DFT results

crystal & space group & system & method & remark & result & expt. \\
\hline
SnSiGeO₆ & P1, no. 1 & neutral Hᵢ, 27-atom simulation cell, with respect to the elemental phases & PBEsol+D3(BJ) & doubtful: it includes the strain energy of another functional's geometry & formation energy 0.35 eV & - \\
chromium gallium carbide MAX phase(101̄0) slab & P6₃/mmc, no. 194 & d_slab = 9.8 Å & PBEsol & - & surface energy γ 2.86 J/m2 & - \\
Li₂InGaO₄ (lithium indium gallium oxide) & P3̄m1, no. 164 & - & MACE-MPA-0 (machine-learned potential) & - & V/N 12.6 Å³ per atom & - \\
niobium disilicide & - & thin film exposing the (0001) face, around 9 angstroms thick, outermost niobium swapped out for tantalum & r²SCAN & - & WF 4.14 eV & - \\
ScAlN₂ (scandium aluminum nitride) & Pna2₁, no. 33 & neutral V_Al, 32-atom supercell & r²SCAN & - & total spin moment m_s of the cell 3 μB; largest on-site spin moment 0.512 μB & - \\
InSc₃O₆ (indium scandium oxide) & R3, no. 146 & - & PBE & - & orientationally averaged effective hole mass (harmonic average) 2.166 mₑ & - \\
Ga3Al2AsSb4 & Imm2 & (100) surface, 4.3 Å film & PBEsol & - & surface energy γ 0.52 J/m2 & - \\
Ge₂SiN₄ & Pm, no. 6 & - & MACE-MPA-0 (machine-learned potential) & - & heat of formation -0.46 eV atom⁻¹ & - \\
Li2TaNbO6 & R3 & Pd substituting for Li (site 2 of 2), 1 in 8 & LAK & doubtful & calculated largest eigenvalue gap in the neighborhood of the Fermi level 1.029 eV & - \\
Sn₂Si₃Ge₅ & C2, no. 5 & - & r2SCAN+rVV10 & doubtful: it includes the strain energy of another functional's geometry & heat of formation 0.04 eV atom⁻¹ & - \\
InGaPSb & P3m1, no. 156 & neutral P_In, -2.4% biaxial epitaxial strain on (0001) (ordered-phase indexing), 36-atom simulation cell, elemental phases as reference & PBE & - & formation energy 1.92 eV & - \\
GaAl₃Sb₂As₂ & Amm2, no. 38 & neutral Sbᵢ, 32-atom supercell & HSE06 & doubtful & total spin moment m_s of the cell 0.000 μB; largest on-site spin moment 0.000 μB & - \\
SiCO₄(0 1 0) slab & Cc, no. 9 & d_slab = 11.7 Å & PBE+D3 & doubtful: it includes the strain energy of another functional's geometry & surface energy γ 0.57 J/m2 & - \\
Pb₅Se₃Te₂(1 0 0) slab & C2/m, no. 12 & d_slab = 6.4 Å & PBEsol & - & electron affinity 3.91 eV & - \\
A15 Cr₃Ge & - & neutral V_Cr, in the chromium-rich limit, using a cell of 32 atoms & MACE-MPA-0 (machine-learned potential) & - & formation energy 1.44 eV & - \\
zinc-blende cadmium sulfide(1 1 0) slab & F4̄3m, no. 216 & d_slab = 6.3 Å & LDA & - & ionization potential 6.13 eV & CdS (phase not stated): ionisation energy 6.7 eV (single crystal, (110) face, 1x1 surface) \\
lautite (CuAsS) & Pnma & - & RPBE & - & V/N 21.3 Å³ per atom & volume 19.37 Å³/atom (diffraction) \\
orthorhombic bismuth selenide(0 0 1) slab & - & d_slab = 22.9 Å & vdW-DF2 & - & electron affinity 4.55 eV & - \\
InGaSe₂ (indium gallium selenide) & P3m1, no. 156 & freestanding sheet, 3 layers thick & PBE+D3(BJ) & - & cleavage energy 0.30 J/m2 & - \\
wurtzite AlN & P63mc & (10-10) surface, 16.1 Å film & PBE+D3(BJ) & doubtful: it includes the strain energy of another functional's geometry & surface energy γ 2.67 J/m2 & - \\
Fe6Co4NiPt & C2/m & - & PW91 & - & DOS within ~0.4 eV of E_F 0.911 states/eV per atom; spin polarization P close to the Fermi level -68.05 %; largest on-site spin moment 2.865 μB & - \\
CoNiB & Ima2 & (010) surface, 4.9 Å film & PBE & - & WF 3.90 eV & - \\
intermetallic Ti₃TaAl₈ & Cm, no. 8 & neutral Hᵢ, 24-atom simulation cell, with respect to the elemental phases & PBEsol & - & formation energy 0.10 eV & - \\
tantalum pentoxide(0 1 0) slab & Cmmm, no. 65 & d_slab = 13.0 Å & HSE06@PBE & - & ionization potential 6.83 eV & - \\
zirconium diphosphide(0 1 0) slab & Pnma, no. 62 & d_slab = 5.2 Å & PBEsol & - & surface energy γ 1.47 J/m2 & - \\
Cd₅STe₄(112̄0) slab & R3m, no. 160 & d_slab = 4.5 Å & PBE+D3 & - & ionization potential 5.36 eV & - \\
Ti₄AlN₃ MAX phase & - & As_N (site 1 of 2), 16.7% As-doped & PBE & - & lattice parameter a 3.015 Å; lattice constant c 24.99 Å; average distance from the dopant site to its 6 nearest neighbors 2.712 Å; change in average atomic volume 8.010 % & - \\
NiPdSi₂ (nickel palladium silicide) & P2₁, no. 4 & (1 0 0) surface plane, d_slab = 13.5 Å & PBEsol & - & WF 4.88 eV & - \\
TiTaRu2 & P4/mmm & - & r²SCAN & - & heat of formation -0.61 eV atom⁻¹ & - \\
K₂MnV₂O₇ (potassium manganese vanadium oxide) & P4̄2₁m, no. 113 & - & PBE & - & largest on-site spin moment 4.634 μB & - \\
TaReSi₄ (tantalum rhenium silicide) & P1̄, no. 2 & - & PET-OMAD-S (machine-learned potential) & - & V/N 13.6 Å³ per atom & - \\
VSi2 & - & (0001) film, about 8 Å thick & r²SCAN & doubtful & WF 4.16 eV & - \\